With DFT-r2SCAN, we obtain for Ti3VC4 in Pm-3m a shear modulus of 205 GPa and a Young's modulus of 494 GPa.

Calculations on MoAlB MAB phase with DFT-r2SCAN yield a shear modulus of 154 GPa and a Young's modulus of 377 GPa. Experiment gives it a shear modulus of 151.2 GPa (layered orthorhombic MoAlB, ceramic, 300 K, resonant ultrasound spectroscopy) and a Young's modulus of 372.9 GPa (layered orthorhombic MoAlB, ceramic, 300 K, resonant ultrasound spectroscopy).

Calculations on rhombohedral Al1 H6 O12 U3 in R-3 with r2SCAN+U yield a shear modulus of 46.5 GPa and a Young's modulus of 109 GPa.

With DFT-r2SCAN, we obtain for Lu2Zn17 in R-3m a shear modulus of 60.9 GPa and a Young's modulus of 151 GPa.

With DFT-r2SCAN, we obtain for cubic Rh1 Sb1 Se1 in P2_13 a shear modulus of 75 GPa and a Young's modulus of 187 GPa.

With DFT-r2SCAN, we obtain for monoclinic B6 N4 O4 Pb1 in C2 a shear modulus of 41 GPa and a Young's modulus of 107 GPa.

With DFT-r2SCAN, we obtain for hexagonal P1 Pd1 Ti1 in P-62m a shear modulus of 79 GPa and a Young's modulus of 207 GPa.

With DFT-r2SCAN, we obtain for MoPt2-type VPt2 in Immm a shear modulus of 122 GPa and a Young's modulus of 318 GPa.

Calculations on orthorhombic As1 Rh1 S1 in Pca2_1 (spin-paired calculation) with DFT-r2SCAN yield a shear modulus of 102 GPa and a Young's modulus of 250 GPa.

With DFT-r2SCAN, we obtain for hexagonal B3 Be1 Cr2 in P6_3/mmc a shear modulus of 205 GPa and a Young's modulus of 486 GPa.

Calculations on tetragonal Fe2 Ga3 in P4/m with DFT-r2SCAN yield a shear modulus of 53 GPa and a Young's modulus of 140 GPa.

With DFT-PBEsol, we obtain for SmMnCoSiC in C2/m a shear modulus of 98 GPa and a Young's modulus of 248 GPa.

Calculations on tetragonal Cs1 Te2 Tl1 in I4/mcm with r2SCAN+rVV10 yield a shear modulus of 10 GPa and a Young's modulus of 26 GPa.

Calculations on tetragonal lutetium oxide bromide in P4/nmm with r2SCAN+rVV10 yield a shear modulus of 30 GPa and a Young's modulus of 73 GPa.

With DFT-PBE, we obtain for orthorhombic Ag1 Mg1 Sr1 in Pnma a shear modulus of 14 GPa and a Young's modulus of 38 GPa.

Calculations on Zr3Sb in Pm-3n with DFT-PBE yield a shear modulus of 34 GPa and a Young's modulus of 93 GPa.

Calculations on triclinic Co2 O5 P1 in P-1 with r2SCAN+U yield a shear modulus of 65 GPa and a Young's modulus of 166 GPa.

With r2SCAN+U, we obtain for orthorhombic Al1 Be1 Mn1 O4 in P2_12_12_1 a shear modulus of 115 GPa and a Young's modulus of 290 GPa.

Calculations on rhombohedral Co1 Cu1 La2 O6 in R-3 with DFT-r2SCAN yield a shear modulus of 82 GPa and a Young's modulus of 213 GPa.

Calculations on Ni2B in I4/mcm with DFT-r2SCAN yield a shear modulus of 113.7 GPa and a Young's modulus of 300 GPa.

With DFT-r2SCAN, we obtain for rhombohedral B4 Os2 Re5 in R3m a shear modulus of 229 GPa and a Young's modulus of 571 GPa.

Calculations on tetragonal As2 K1 Ru2 in I4/mmm with DFT-r2SCAN yield a shear modulus of 23 GPa and a Young's modulus of 59 GPa.

With DFT-PBE, we obtain for V3Mo3SnSi in R3 a shear modulus of 108 GPa and a Young's modulus of 276 GPa.

Calculations on hexagonal U2 V1 in P6/mmm with DFT-r2SCAN yield a shear modulus of 145 GPa and a Young's modulus of 341 GPa.